## Pt2IrO6 (Pmn21)
r²SCAN results
remark: the magnetic order is undecided
total magnetic moment per atom: 0.1 μB per atom

## Cs10Rb2TiPb5Sn3S4 (P-1)
r²SCAN+rVV10 results
total magnetic moment per atom: 0.0 μB per atom

## LiMnP (Pbam)
r²SCAN results
total magnetic moment per atom: 0.0 μB per atom

## ZrV2O6 (Aea2)
r²SCAN+U results
remark: the magnetic order is undecided
total magnetic moment per atom: 0.2 μB per atom

## InAl3N4 (Pna21)
r²SCAN results
total magnetic moment per atom: 0.0 μB per atom

## CaMg3Nb5 (P4/nmm)
r²SCAN results
total magnetic moment per atom: 0.0 μB per atom

## gadolinium chromate(V) (I41/amd)
r²SCAN+U results
total magnetic moment per atom: 1.3 μB per atom
lab value: saturation moment per atom = 1.312 μB (powder, 4 K, SQUID magnetometry at 9 T)

## Bi2CrS4 (P21/m)
r²SCAN+rVV10 results
remark: the magnetic order is undecided
total magnetic moment per atom: 0.1 μB per atom

## cobalt monoxide (Cccm)
HSE06 results
total magnetic moment per atom: 0.0 μB per atom

## Cu6ZnSn (P4/mmm)
r²SCAN results
total magnetic moment per atom: 0.0 μB per atom

## Zn2SbN3 (Imm2)
r²SCAN results
total magnetic moment per atom: 0.0 μB per atom

## CoPt3 (P63/mmc)
r²SCAN results
remark: the magnetic order is undecided
total magnetic moment per atom: 0.8 μB per atom
lab value: Co0.25Pt0.75 (Pm-3m): saturation moment per atom = 0.61 μB

## Mn3FeNiSi5 (P212121)
r²SCAN results
total magnetic moment per atom: 0.0 μB per atom

## Mg5I2O12 (R-3)
r²SCAN results
total magnetic moment per atom: 0.0 μB per atom

## CoNi3Si2 (Pmn21)
r²SCAN results
remark: the magnetic order is undecided
total magnetic moment per atom: 0.0 μB per atom

## Na4Li7Cu3SnTe9 (C2221)
r²SCAN results
total magnetic moment per atom: 0.0 μB per atom

## Sr2La2NiTa2N7 (Immm)
PBEsol results
total magnetic moment per atom: 0.0 μB per atom

## YMnInO5 (C2/m)
r²SCAN+U results
remark: the magnetic order is undecided
total magnetic moment per atom: 0.4 μB per atom

## MgGe2Se5 (C2/m)
r²SCAN+rVV10 results
total magnetic moment per atom: 0.0 μB per atom

## Ta2PtSn3 (P2/c)
r²SCAN results
total magnetic moment per atom: 0.0 μB per atom

## Cu2SiSeO6 (Immm)
r²SCAN+rVV10 results
total magnetic moment per atom: 0.0 μB per atom

## CoGaAl2 (P-3m1)
r²SCAN results
total magnetic moment per atom: 0.1 μB per atom

## La2NbO4 (R-3m)
r²SCAN results
remark: the magnetic order is undecided
total magnetic moment per atom: 0.0 μB per atom

## Fe2Ni2Ir (C2/m)
r²SCAN results
total magnetic moment per atom: 1.7 μB per atom